Computed values

r²SCAN run on CaAs2P [P-1] finished: modulus of rigidity (G) = 27 GPa, tensile modulus = 68 GPa
HSE run on ZnTiN2 [Cc] finished: calculated bandgap energy = 3.37 eV
HSE run on Cd7CoCr22S40 [Cm] finished: calculated Eg (direct) = 1.01 eV
r2SCAN+rVV10 run on RuSiO5 [C2/m] finished: D_calc = 3.64 g/cm^3, decomposition energy ΔEd (compound minus competing phases) = 68 meV atom⁻¹, E_coh = 5.46 eV per atom
r2SCAN, harmonic run on CoSi [P21/c] finished: softest optical mode frequency at the Γ point (r2SCAN, negative for an unstable mode) = 183 1/cm, maximum Γ-point phonon frequency ω_max (r²SCAN, no non-analytic term correction) = 465 1/cm, lowest phonon frequency at cell-doubling wave vectors from r2SCAN (negative values denote imaginary modes) = 136 1/cm, frequency of the leading phonon instability in r²SCAN (negative, 0 if no mode is unstable) = 0 1/cm, r²SCAN maximum phonon frequency ω_max = 482 1/cm, average phonon frequency ⟨ω⟩ calculated with r2SCAN = 294 1/cm; vs observed: CoSi (P213): highest zone-centre phonon = 420 cm⁻¹ (single crystal, infrared reflectivity)
r²SCAN run on RbBF4 [Pnma] finished: formation enthalpy = -3.25 eV per atom; vs observed: formation enthalpy = -1880 kJ/mol
r²SCAN run on Fe3Zn [Fm-3m], (110) surface finished: workfunction = 4.78 eV
r2SCAN+rVV10 run on CuAuGeSe3 [Iba2] finished: calculated bandgap energy = 0.70 eV
r2SCAN+U run on Mn4B6O12Te (2 1 1) [I-43m] finished: specific surface energy = 0.91 J m-2
r²SCAN run on La2PdIrO6 [C2/c] finished: formation enthalpy = -2.18 eV per atom
HSE run on AgCuFe2Se4 [I-4] finished: calculated bandgap energy = 1.42 eV
r2SCAN+rVV10 run on CuGa2PS2 [I-4m2] finished: magnetic moment = 0.00 Bohr magnetons per atom
HSE06+MBD-FI (on r2SCAN+rVV10's structures) run on ScPS4 [P21/c], scheme: MBD-FI, parts: chains finished: chain–chain binding energy from HSE06 with many-body dispersion (MBD-FI) = 120 meV/Å
r²SCAN run on PaSc3Ir4Sb4 (3 1 0) [P-43m] finished: specific surface energy = 1.38 J m-2
r2SCAN+rVV10 run on LaBiO2 [C2/m] finished: atomic volume = 20.4 A^3/atom
r2SCAN+rVV10 run on GeS3 [C2] finished: calculated bandgap energy = 2.25 eV; vs observed: GeS3 (amorphous): optical gap = 2.73 eV
r2SCAN+U run on LaMnF6 [P-1] finished: formation enthalpy = -3.62 eV per atom
r²SCAN run on LuFe3 [R-3m] finished: formation enthalpy = -0.05 eV per atom
r²SCAN run on GaV2O6 [P21/c] finished: D_calc = 4.96 g/cm^3, decomposition energy ΔEd (compound minus competing phases) = 55 meV atom⁻¹, E_coh = 5.63 eV per atom
r²SCAN run on Mn3Zn [Cmcm] finished: modulus of rigidity (G) = 46 GPa, tensile modulus = 116 GPa
r²SCAN run on Mg3B2I12 [P-3] finished: K0 = 8 GPa
r²SCAN run on spinel Ni2GeO4 finished: K0 = 210 GPa; vs observed: bulk modulus = 203 GPa
r2SCAN+rVV10 run on Bi2IrO7 [Imma] finished: formation enthalpy = -0.85 eV per atom
r²SCAN run on Ni2Pt3 [Immm] finished: modulus of rigidity (G) = 93 GPa, tensile modulus = 246 GPa